DFT results

[SG4] rhombohedral Cl6 Pt1 Ra1 (R-3m): onset of the high-absorption region (α ≥ 10/μm) = 2.396 eV, R(589 nm) = 21.72 %, index of refraction at 589 nm = 2.737, extinction coefficient k at 589 nm = 0.147, index of refraction at 193 nm = 1.792, extinction coefficient k at 193 nm = 0.331
[r2SCAN meta-GGA] monoclinic Bi3 S2 Sb2 (C2/m): volumetric mass density = 7.201 g/cm³, ⟨d_NN⟩ = 2.813 Å, a-axis lattice constant = 14.55 Å, b-axis length = 4.237 Å, unit-cell parameter c = 7.409 Å, conventional unit-cell parameter β = 109.4 °
[r2SCAN meta-GGA] defect chalcopyrite HgGa2Se4 (I-4), +1% uniaxial strain along [001]: electron band mass = 0.14 m_0
[r2SCAN meta-GGA] rhombohedral Ca1 H6 Rh1 (R-3m): E_f = -0.19 eV atom⁻¹
[HSE06 hybrid DFT] alpha-Al4SiC4, -3% biaxial strain in the (0001) plane: electron band mass = 0.33 m_0
[BLYP] rhombohedral Cu1 Ga1 O6 Si2 (R3), -2% biaxial strain in the (0001) plane: energy relative to the unstrained structure = 10.50 meV atom⁻¹, direction-averaged in-plane stress σ_ip (positive for tension) = -8.911 GPa
[r2SCAN meta-GGA] orthorhombic C6 Cr1 Si4 Zr1 (Pmm2), -3% uniaxial strain along [001]: d_max from Cr to its first coordination shell = 1.954 Å, mean strain normal to the load axis = 0.972 %
[RS-DDH] trigonal N1 O2 Tl1 (P3_121), +2.4% biaxial strain in the (0001) plane, other dimensions held: computed lowest direct band-gap energy E_dir = 4.137 eV
[HSE06+D3(BJ)] rhombohedral C3H12GaN (R3m): mean atomic volume = 9.3 Å³ per atom [expt.: volume 9.78 Å³/atom (150 K, diffraction)]
[GFN1-xTB (tight binding)] cubic Cu7 Rh1 (Fm-3m), +2% biaxial strain in the (001) plane: energy relative to the unstrained structure = 2.130 meV atom⁻¹, direction-averaged in-plane stress σ_ip (positive for tension) = 1.202 GPa
[GGA-PBEsol] Li4Sr4Bi3Sb (I4mm): hole conductivity effective mass (directional harmonic mean) = 0.184 m_0
[r2SCAN meta-GGA] orthorhombic Cu1 F8 Mg2 Sr1 (Cmmm): volumetric mass density = 3.747 g/cm³, ⟨d_NN⟩ = 2.018 Å, a-axis lattice constant = 6.744 Å, b-axis length = 7.169 Å, unit-cell parameter c = 6.449 Å, average of the 6 shortest interatomic distances from the Mg site = 2.024 Å
[GGA-PBEsol] Ga2TaPO8 (Cmmm), at 6 GPa: compression modulus = 254 GPa
[GGA-PBEsol] Ta7Co (I4/mmm): DOS near E_F (about ±0.2 eV) = 0.804 states/eV per atom, near-E_F spin polarization = 1.21 %, Voigt–Reuss–Hill shear modulus = 75.06 GPa, Young's modulus (Voigt–Reuss–Hill average) = 201.4 GPa, elastic constant C11 = 312.9 GPa, elastic constant C12 = 159.8 GPa
[GGA-PBEsol] triclinic Mg2 O7 Sr1 Ti2 (P1) (remark: doubtful: it relaxed to a cell whose proportions differ from the given one's by over 8%): E_f = -3.00 eV atom⁻¹
[PET-OMat-S (machine-learned potential)] rhombohedral Cs1 Sc1 Se2 (R-3m): mean atomic volume = 29.8 Å³ per atom